DFT results

PBE predicts that Mn2Ca3O7 [No. 63] (-3.6% axial strain in the [001] direction) has a net magnetic moment of 0.50 μB/atom.

PBEsol predicts that CuCrS2 [R-3m] has a net magnetic moment of 0.00 μB/atom.

RPBE predicts that Cr2CoGa [Fm-3m] (at 3 GPa) has a net magnetic moment of 1.47 μB/atom.

Measurements on FePt (P4/mmm) at ambient pressure find a net moment of 1.7 μB/atom. vdW-DF2 predicts that L10 FePt [P4/mmm] (at 5 GPa) has a net magnetic moment of 1.63 μB/atom.